First-principles data

TlTbTe₂ (space group R3̄m, #166) by HSE06 hybrid DFT (remark: 4f levels left out) => computed bandgap 0.94 eV
Hf₃NbCo₈ (space group R3m, #160) by r2SCAN meta-GGA => rigidity modulus 87 GPa, Young modulus 227 GPa
FeIrSb₄C₆O₆F₂₆ (space group P1, #1) by r²SCAN+rVV10 => ΔH_f -1.90 eV per atom
Lu₃AlO₆(0001) (space group R3̄, #148) by r2SCAN meta-GGA => surface energy 1.67 J/m²
Tb₂ZrAl₉(110) (space group P4/mmm, #123) by r2SCAN meta-GGA => vacuum work function 3.80 eV
Ba2CaMoO6 (space group Fm-3m) by HSE06 hybrid DFT => ΔH_f -2.72 eV per atom
gamma-LiFeO₂ by r²SCAN+U => bulk modulus B 140 GPa [experiment: LiFeO2 (disordered rock salt, Fm-3m): bulk modulus 152.8 GPa (300 K, synchrotron powder XRD)]
beta-Co, spin-paired calculation by r²SCAN+rVV10 => mean atomic volume 9.8 Å3/atom [experiment: Co (Fm-3m): volume 11.17 Å³/atom (diffraction)]
Bi₂NiO₆ (space group P321, #150) by r²SCAN+rVV10 => bulk modulus B 138 GPa
KNaLaNbO₅ (space group P4/nmm, #129) by HSE06 hybrid DFT => computed direct band gap 5.12 eV
L11 PtAg by r2SCAN meta-GGA => ΔH_f -0.08 eV per atom
CdTi₃N₂ (space group P6₃/mmc, #194) by r2SCAN meta-GGA => surface energy of the easiest face's energetically favored termination at the upper limit of the N chemical potential 0.71 J/m², Φ (lowest-energy face, lowest-energy termination, N-rich limit) 4.47 eV
Pd₄AuB (space group C2/c, #15) by r2SCAN meta-GGA => ΔH_f -0.23 eV per atom
Sr₅Cu₂O₈ (space group I4/mmm, #139) by r2SCAN meta-GGA => ΔH_f -2.27 eV per atom
Ba₂MnRuO₆ (space group C2/m, #12) by HSE06 hybrid DFT => computed bandgap 1.96 eV
AlSb (space group F-43m) by r²SCAN+rVV10 => ionisation energy of a hydrogen-like donor 38.9 meV, effective Bohr radius of a hydrogenic donor 15.7 Å, static permittivity ε_s in the screened Coulomb potential of a point charge 11.4